Computed values

| Crystal | Symmetry | Case | experiment | Method | Remark | Result |
|---|---|---|---|---|---|---|
| NaScS2 | R-3m | - | - | r2SCAN | - | highest polar longitudinal frequency 386 cm-1 |
| Ba<sub>2</sub>(BO<sub>3</sub>)I | P-3m1, trigonal | - | - | r2SCAN | - | band gap's slope at 300 K -1.03 meV/K; band gap's zero point shift -380 meV; band gap's shift at 300 K -593 meV; band gap's change from 0 to 300 K -213 meV; mean electronic permittivity 3.30 |
| ordered Cd<sub>0.5</sub>Zn<sub>0.5</sub>O | P-4m2, tetragonal | - | - | r2SCAN + spin-orbit coupling | The undoped crystal's own electrons and holes change the coefficient by 10 μV/K or more up to 10¹⁹ per cm³ at 600 K and up to 10²⁰ at 900 K, and the second set's often at heavier doping and lower temperature too. Those values, of which some even have their sign reversed, hang on the gap, and on giving electrons and holes the same relaxation time. r2SCAN usually makes a gap too narrow. HSE06 gives these bands a gap of 1.44 eV | undoped Seebeck coefficient (a, 300 K) -498 μV/K; undoped Seebeck coefficient (a, 600 K) -241 μV/K; undoped Seebeck coefficient (a, 900 K) -161 μV/K; undoped Seebeck coefficient (c, 300 K) -494 μV/K; undoped Seebeck coefficient (c, 600 K) -230 μV/K; undoped Seebeck coefficient (c, 900 K) -152 μV/K |
| Ca<sub>3</sub>Ga<sub>2</sub>As<sub>4</sub> | Pnnm, orthorhombic | - | - | r2SCAN + spin-orbit coupling | The undoped crystal's own electrons and holes change the coefficient by 10 μV/K or more up to 10¹⁸ per cm³ at 600 K and up to 10¹⁹ at 900 K, and the second set's often at heavier doping and lower temperature too. Those values, of which some even have their sign reversed, hang on the gap, and on giving electrons and holes the same relaxation time. r2SCAN usually makes a gap too narrow. HSE06 gives these bands a gap of 0.77 eV | undoped carriers of each sign (300 K) 1.1e+14 per cm³; undoped carriers of each sign (600 K) 9.5e+16 per cm³; undoped carriers of each sign (900 K) 1.5e+18 per cm³ |
| Li<sub>6</sub>O(PO<sub>4</sub>)Cl | F-43m, cubic | - | - | r2SCAN | - | energy above hull 5 meV/atom; cohesive energy 4.54 eV/atom; density 2.26 g/cm³ |
| Cu8Fe2O5(PO4)4 | C2 | - | - | r2SCAN+U | - | calculated least direct gap 0.97 eV |
| MnAl<sub>2</sub>AsO<sub>8</sub> | Cmmm, orthorhombic | absolute temperature 300 K | - | r2SCAN+U | - | median free path (heat carriers) 64 nm; median speed (heat carriers) 4.8 km/s; median lifetime (heat carriers) 12 ps |
| NaCl-type SrO | - | absolute temperature 300 K | thermal conductivity 10 W/(m K) (300 K) | r2SCAN | - | lattice thermal conductivity 13 W/(m K); isotopically pure lattice thermal conductivity 13 W/(m K); lattice thermal conductivity in 100 nm grains 6.5 W/(m K); lattice thermal diffusivity 6.1 mm²/s; isochoric heat capacity 2.17 MJ/(m³ K); heat capacity weighted anharmonic linewidth percent of frequency 2.9 |